Simulation summary

crystal, space group, system, functional, remark, result, measured
B2 NiMn, Pm-3m, +1% uniaxial strain along [001], PBEsol, -, calculated density 7.984 g/cm³; average nearest-neighbor distance ⟨dNN⟩ 2.485 Å; shortest bond length from Mn to its first coordination sphere 2.485 Å; maximum distance from Mn to its first-shell neighbors 2.485 Å; average transverse strain -0.485 %, -
Mo2O7Y2 pyrochlore, -, "+1.6% uniaxial strain along [001], other dimensions held", SevenNet-l3i5 (machine-learned potential), -, energy difference ΔE with respect to the unstrained lattice 2.569 meV/atom; axial stress under uniaxial loading (tensile positive) 3.981 GPa, -
pyrite-type GeN2, -, -, r²SCANh, -, "calculated direct gap Eg,dir 4.357 eV; median photon energy hν for optical transitions 9.842 eV", -
cubic Bi2O7Sn2, -, -, LDA, doubtful: it includes the strain energy of another functional's geometry, formation enthalpy -1.80 eV per atom, -
stannite CdCu2GeSe4, -, -, SOGGA, -, calculated bandgap 0.00 eV, "band gap 1.2 eV (α, stannite type)"
tetragonal Ag3PS4, I-42m, -3% biaxial strain in the (001) plane, GW (G0W0 from HSE06), -, "calculated direct gap Eg,dir 2.759 eV", "unstrained Ag3PS4 (Pmn21): band gap 2.43 eV (powder, diffuse reflectance)"
trigonal Br2Ge, P-3m1, -, r²SCAN+rVV10, -, average volume per atom 29.0 A^3/atom, Br2Ge (P21/c): volume 30.49 Å³/atom (diffraction)
trigonal BaSe3Sm2, P-3m1, -, PBEsol, -, formation enthalpy -2.04 eV per atom, -
monoclinic Cr7Te8, C2/m, -, PBEsol, -, calculated bandgap 0.00 eV, -
orthorhombic Au2Ni3PdTa2, Ibam, Ibam order with 25% unlike pairs, PBEsol, -, D(E) averaged from about 0.4 eV below to about 0.4 eV above EF 0.698 states/eV per atom; ΔE relative to the C222 configuration -28.66 meV/atom, -
SnIBr2, C2/m, "-3% biaxial strain in the (001) plane, other dimensions held", evGW0@r²SCAN, -, calculated bandgap 4.38 eV, -
Sc2CuS, Cmcm, -, r2SCAN, -, a-axis lattice constant 3.652 Å; b lattice parameter 20.96 Å; unit cell dimension c 3.726 Å; calculated density 4.320 g/cm³; average nearest-neighbor distance ⟨dNN⟩ 2.560 Å, -
rhombohedral NiPd4, R-3m, spins ferromagnetic, PBEsol, -, D(E) averaged from about 0.4 eV below to about 0.4 eV above EF 1.553 states/eV per atom; spin polarisation in the vicinity of the Fermi level -30.25 %; maximum atom-resolved spin moment 0.874 μ_B, -
monoclinic GeSeSnTe, Pm, +1.5% biaxial strain in the (001) plane, r²SCAN+rVV10, -, "calculated direct gap Eg,dir 0.862 eV", -
monoclinic PbTe2Zn, C2/m, -, LDA, doubtful: it includes the strain energy of another functional's geometry, formation enthalpy -0.14 eV per atom, -
orthorhombic InO4V, Cmcm, +2% biaxial strain in the (001) plane, HSE06, -, electron band mass 1.98 m_0, -
cubic AuCs, Pm-3m, at 8 GPa, rSCAN, -, directional harmonic mean hole mass ⟨1/mh*⟩⁻¹ 0.065 m_0, -
orthorhombic HfRh5, Cmmm, at 4 GPa, OFR2, -, D(E) averaged from about 0.2 eV below to about 0.2 eV above EF 1.101 states/eV per atom, -
monoclinic C8H18N2O4, C2/m, -, GLLB-SC, doubtful, electron band mass 3.00 m_0, -
Sc4BiSe3, Pmmm, "+2.4% uniaxial strain along [010], other dimensions held", r2SCAN, -, calculated bandgap 0.00 eV, -
1T-PtSe2, P-3m1, -, r²SCAN+D3(BJ), -, D(E) averaged from about 0.2 eV below to about 0.2 eV above EF 0.159 states/eV per atom; average electron speed at the Fermi level 3.381 10⁵ m/s, -
monoclinic C15H7Cl2N4O2, P21/c, at 0.5 GPa, HSE12s, -, electron band mass 0.85 m_0, -
C10H12O8, P-1, at 1 GPa, LDA, doubtful, directional harmonic mean hole mass ⟨1/mh*⟩⁻¹ 4.729 m_0, -
CuInS2, Fdd2, I-42d order, r²SCANh, -, calculated bandgap 1.05 eV, CuInS2 (I-42d): band gap 1.5 eV (optical absorption and thermoreflectance)